At the GFN1-xTB (tight binding) level, Al2GaBAs4 (P-42m) shows an atomic volume of 19.8 A^3/atom. At the PBE level, HfWO5 (I4mm) (at p = 3 GPa) (remark: doubtful) shows a hole eff. mass (directional harmonic avg.) of 1.617 m_e. According to PW91, Hf2ZrWN4 (P2/m) has a density of states within about 0.2 eV of the Fermi energy of 0.296 states/eV per atom. At the WC level, monoclinic CuMnO2 (remark: not the ground state) shows a maximum local spin moment of 3.481 μB. In the lab, CuMnO2 (C2/m) shows an ordered moment of 3.03 μB (for Mn, 4 K, neutron powder diffraction). At the PBEsol level, Gd2Au2GaBi (P-6m2) shows a total magnetic moment per atom of 2.42 μB/atom. According to PBE, SnGe3Si2N8 (Pm) (ε_[100] = +1.5%, uniaxial) (remark: doubtful: the result may have an error that comes from the set-up or the analysis) has a maximum distance from N to its first-shell neighbors of 2.015 Å. At the HSE06@PBE level, LuHfNO2 (Pmma) shows a computed lowest direct band-gap energy E_dir of 2.337 eV. At the r²SCAN level, Ta3Mo5 (Pmmm) (+3% biaxial strain in the (010) plane) shows a density of states within about 0.2 eV of the Fermi energy of 0.580 states/eV per atom, an E_strain of 30.36 meV/atom and a mean in-plane stress (negative in compression) of 9.531 GPa. According to MACE-MPA-0 (machine-learned potential), hexagonal CdSe (ε_[0001] = -1.5%, uniaxial) (remark: without LO-TO splitting) has a highest optical phonon frequency at Γ of 167 cm-1. According to r²SCAN, CuPt (P4/mmm) has a length of lattice vector a of 2.742 Å, a lattice parameter c of 10.73 Å, a mass per unit volume of 15.96 g/cm³, a mean NN distance of 2.573 Å, a shortest Pt–X distance (X in the first shell) of 2.629 Å and a maximum distance from Pt to its first-shell neighbors of 2.818 Å. Experimentally, CuPt (rhombohedral mineral, R-3m) has a density of 15.63 g/cm³ (calculated from X-ray cell). According to LDA, CdZn4Te5 (I-4m2) ((001) in-plane biaxial strain of +0.5%) has an E_strain of 0.271 meV/atom and a mean in-plane stress (negative in compression) of 0.294 GPa. At the r2SCAN+rVV10 level, Pb2HgTe3 (Imm2) (lattice fixed to that of Cd2HgTe3) shows a computed electronic band gap of 0.00 eV. According to PBE, NiFe (C2/m) ((100) in-plane biaxial strain of +1.5%) has a total magnetic moment per atom of 1.65 μB/atom. In the lab, unstrained NiFe (alloy, Fm-3m) shows a saturation moment per atom of 1.64 μB (magnetic induction). At the PBEsol level, Au3AsS3 (R3c) shows an atomic volume of 20.6 A^3/atom. At the LDA level, fcc Co shows a C11 of 392.1 GPa, a C12 of 228.8 GPa, a C44 of 195.9 GPa, a polycrystalline Poisson's ratio ν (Hill average) of 0.291, a longitudinal wave speed c_L in a polycrystal of 6.917 km s⁻¹ and a polycrystalline transverse sound velocity of 3.758 km s⁻¹. When it is measured, the C11 is 225 GPa (298 K), the C12 is 160 GPa (298 K), the C44 is 92 GPa (298 K) and the Poisson's ratio is 0.337 (β (fcc), 298 K). When Co (P63/mmc) is measured, the longitudinal speed of sound is 5.827 km/s (298 K) and the transverse speed of sound is 3.1 km/s (293 K). At the rev-vdW-DF2 level, SnGeS2 (Pmc2_1) shows a hole eff. mass (directional harmonic avg.) of 0.777 m_e.